{"compound": "AlIn3As2Sb2", "space_group": "#156", "method": "HSE", "remark": "doubtful: it includes the strain energy of another functional's geometry", "E_f [eV atom⁻¹]": -0.3}
{"compound": "BiScSe3", "space_group": "#11", "method": "SevenNet-l3i5 (machine-learned potential)", "arithmetic mean of the Voigt and Reuss shear moduli [GPa]": 13.45, "E_VRH [GPa]": 35.19, "Hill-averaged Poisson ratio": 0.308, "aggregate compressional wave velocity VP [km s⁻¹]": 2.938, "vt (polycrystal) [km s⁻¹]": 1.549, "elastic Debye temperature θD [K]": 167.7}
{"compound": "ZnCuRhY3Cd3", "space_group": "#190", "method": "r²SCAN", "E_f [eV atom⁻¹]": -0.5}
{"compound": "CaPbTl2Se2Br2", "space_group": "R3m", "method": "DFT-LDA", "calculated minimum direct energy gap [eV]": 1.256}
{"compound": "WMoIr2Co4", "space_group": "Amm2", "system": "-1% biaxial strain in the (001) plane", "method": "PBEsol+DMFT", "maximum long-time d-shell magnetic moment in the paramagnetic phase [μB]": 0.302, "largest instantaneous d-electron local moment [μB]": 1.759, "effective mass enhancement": 1.452}
{"compound": "barium zirconate (BaZrO3)", "space_group": "#140", "method": "HSE", "cell length a [Å]": 5.927, "c-axis lattice parameter [Å]": 8.386, "density ρ [g/cm^3]": 6.235, "mean nearest-neighbour distance [Å]": 2.260, "expt.": "BaZrO3 (cubic, Pm-3m): density = 6.26 g/cm³ (theoretical (X-ray) density)"}
{"compound": "InCuSeS", "space_group": "#1", "system": "P1 atomic arrangement with 58% mixed pairs", "method": "mBEEF", "calculated band gap [eV]": 0.0, "expt.": "InCuSeS (I-42d): band gap = 1.25 eV (powder, diffuse reflectance)"}
{"compound": "BaY2N2", "space_group": "I4/mmm", "method": "DFT-LDA", "E_f [eV atom⁻¹]": -1.5}